Calculated properties

Within r2SCAN, cubic ordered KTa$_{0.5}$Nb$_{0.5}$O$_{3}$ in Fm$\bar{3}$m (under 2.5 GPa pressure) is found to have a mean atomic volume of 12.8 Å3/atom.
Within PBE, TiIn in P4/mmm (on the lattice of TiAl) (remark: without LO-TO splitting) is found to have a highest phonon wavenumber at q = 0 (without LO–TO splitting) of 310 cm⁻¹.
Within PBE, orthorhombic Ge$_{2}$Si$_{3}$Sn in Imm2 (biaxially strained by +0.5% in the (001) plane) is found to have a first-shell Sn bond distance (max.) of 2.619 Å and a strain perpendicular to the (001) plane of -0.381 %.
A two-dimensional (2D) nanosheet of ClScTe was studied in PBEsol, where its formation enthalpy equals -1.33 eV atom⁻¹.
fcc Sb in Fm-3m was studied in LAK, where its density of states N(E) averaged over approximately E$_{F}$ ± 0.2 eV equals 0.721 states/eV per atom and its Fermi velocity averaged over the Fermi surface equals 13.40 10⁵ m/s.
Within PBEsol, hexagonal ordered Ge$_{0.5}$Si$_{0.5}$O$_{2}$ in P$\bar{6}$m2 (constrained to the HfSiO$_{4}$ lattice) (remark: doubtful) is found to have a calculated smallest valence-to-conduction band gap at the same k-point of 1.362 eV.
A sheet of Pb3GeSSe2Te (-0.75% uniaxial strain along a shortest lattice vector) was studied in HSEsol (remark: doubtful), where its electron affinity χ equals 3.49 eV.
Within r2SCAN+D3(BJ), trigonal Se$_{5}$TeTi$_{3}$ in P3m1 is found to have a density of states N(E) averaged over approximately E$_{F}$ ± 0.2 eV of 0.251 states/eV per atom.
Within PBE, orthorhombic calcium carbonate in Pnma is found to have a formation enthalpy of -2.29 eV atom⁻¹. Experimentally, CaCO3 (Pnma) has a formation enthalpy of -1207.1 kJ/mol (aragonite, 298 K).
monoclinic ordered Sn$_{0.3}$Ge$_{0.4}$Si$_{0.3}$ in Cm (+3% equibiaxial strain in (11$\bar{2}$0), other strain components zero) was studied in r2SCAN, where its mean nearest-neighbour (NN) spacing equals 2.536 Å, its minimum first-shell distance around Sn equals 2.624 Å and its first-shell Sn bond distance (max.) equals 2.729 Å.
hexagonal Cl$_{3}$P$_{3}$Pb$_{2}$Ti$_{2}$ in P$\bar{6}$m2 (under 1 GPa pressure) was studied in vdW-DF-C09, where its density of states N(E) averaged over approximately E$_{F}$ ± 0.2 eV equals 0.390 states/eV per atom.
trigonal C$_{4}$Si$_{3}$Zr in P3m1 was studied in r2SCAN+rVV10, where its directional harmonic mean hole mass ⟨1/m$_{h}$*⟩⁻¹ equals 2.071 m_0.
orthorhombic Ag$_{2}$SrTe$_{4}$Zr in Cmm2 was studied in r2SCAN, where its mean atomic volume equals 32.1 Å3/atom.
SrFe2ZrO6 in R32 was studied in PBEsol, where its formation enthalpy equals -2.20 eV atom⁻¹.
cubic Ca$_{2}$KO$_{6}$Os in Fm$\bar{3}$m was studied in PBE, where its mean atomic volume equals 15.3 Å3/atom.
hexagonal niobium carbide in P6$_{3}$mc was studied in PET-OMat-S (machine-learned potential), where its mean atomic volume equals 14.4 Å3/atom. When NbC (Fm-3m) is measured, the volume is 11.16 Å³/atom (diffraction).
monoclinic ordered Mg$_{0.2}$Zn$_{0.8}$O in C2/m was studied in PBEsol, where its shear modulus (VRH average) equals 76.44 GPa, its Hill-averaged Young's modulus equals 200.9 GPa, its Voigt-Reuss-Hill Poisson ratio ν$_{VRH}$ equals 0.314, its polycrystalline longitudinal sound velocity equals 6.689 km/s and its polycrystalline transverse sound velocity equals 3.482 km/s.
rock salt scandium nitride (biaxially strained by -2% in the (001) plane) was studied in PET-OMat-S (machine-learned potential) (remark: without LO-TO splitting), where its highest phonon wavenumber at q = 0 (without LO–TO splitting) equals 340 cm⁻¹. As measured, ScN (Fm-3m) has a highest zone-centre phonon of 340.7 cm⁻¹ (film, spectroscopic ellipsometry).
Within rSCAN, tetragonal ordered In$_{0.5}$Ga$_{0.5}$P in P$\bar{4}$m2 (constrained to the InGaAs$_{2}$ lattice) is found to have a calculated smallest valence-to-conduction band gap at the same k-point of 0.679 eV. As measured, unstrained In0.5Ga0.5P (alloy, F-43m) has a band gap of 1.9 eV (298 K, direct, random alloy (disordered Ga/In)).
hexagonal B$_{2}$La in P6/mmm (biaxially strained by +3% in the (11$\bar{2}$0) plane) was studied in PBEsol, where its mean atomic volume equals 13.7 Å3/atom.
Within PET-OMat-S (machine-learned potential), cubic NbNi$_{3}$ in Pm$\bar{3}$m (under 7.5 GPa pressure) is found to have a shear modulus (VRH average) of 59.53 GPa, a Hill-averaged Young's modulus of 164.4 GPa, an elastic stiffness constant C$_{11}$ of 292.1 GPa, an elastic stiffness constant C$_{12}$ of 197.6 GPa, an elastic stiffness constant C$_{44}$ of 69.51 GPa and a Voigt-Reuss-Hill Poisson ratio ν$_{VRH}$ of 0.380.
rhombohedral Al$_{2}$O$_{6}$SnSr in R32 was studied in PBE, where its average electron effective mass equals 0.25 m_0.
orthorhombic ordered AlP$_{0.5}$As$_{0.25}$Sb$_{0.25}$ in Pmm2 (ε_[010] = +1%, uniaxial) was studied in SevenNet-l3i5 (machine-learned potential) (remark: without LO-TO splitting), where its highest phonon wavenumber at q = 0 (without LO–TO splitting) equals 374 cm⁻¹.
Within rev-vdW-DF2, tetragonal tellurium diiodide in P4$_{2}$/mnm is found to have a directional harmonic mean hole mass ⟨1/m$_{h}$*⟩⁻¹ of 0.475 m_0.
Within PET-OMat-S (machine-learned potential), orthorhombic Co$_{2}$Fe$_{3}$Ti in Cmmm (biaxially strained by -3% in the (010) plane) is found to have a mean atomic volume of 11.6 Å3/atom.
hexagonal Ba$_{3}$Tl$_{2}$V$_{3}$ in P6$_{3}$/mmc was studied in PBE, where its formation enthalpy equals 0.36 eV atom⁻¹.
A sheet of Cu2ReBr6 was studied in LDA, where its ionization energy equals 5.77 eV.
trigonal IIn$_{2}$P in P3m1 (under 6 GPa pressure) was studied in PBE+D3(BJ), where its lattice constant a equals 3.942 Å, its c-axis lattice parameter equals 22.07 Å, its D$_{calc}$ equals 6.503 g/cc, its mean nearest-neighbour (NN) spacing equals 2.797 Å, its minimum first-shell distance around In equals 2.449 Å and its first-shell In bond distance (max.) equals 3.130 Å.
Within r2SCAN, trigonal S$_{6}$SeSn$_{2}$TaTeV in P3m1 (+2.4% equibiaxial strain in (0001), other strain components zero) (remark: doubtful: it includes the strain energy of another functional's geometry) is found to have a ΔE vs. the undeformed cell of 19.91 meV per atom.
orthorhombic As$_{2}$S$_{4}$Sn in Pnma was studied in PBE, where its formation enthalpy equals -0.21 eV atom⁻¹.
orthorhombic Al$_{3}$La$_{2}$O$_{9}$Y in Cmmm (biaxially strained by +0.8% in the (001) plane) was studied in PBEsol, where its average electron effective mass equals 0.50 m_0.
monoclinic Mo$_{7}$Ti in C2/m (ε_[001] = -2%, uniaxial) was studied in r2SCAN, where its density of states N(E) averaged over approximately E$_{F}$ ± 0.2 eV equals 0.475 states/eV per atom and its longitudinal stress in uniaxial tension (+) or compression (−) equals -5.207 GPa.